In the lab, unstrained BP (F-43m) shows a volume of 11.68 Å³/atom (diffraction). At the PBEsol+D3(BJ) level, wurtzite BP ((10-10) biaxial strain, ε = +1%) shows an atomic volume of 12 Å^3/atom. According to DFT-LDA, Sr3Ga2O6 in I4/mmm has a K0 of 136 GPa.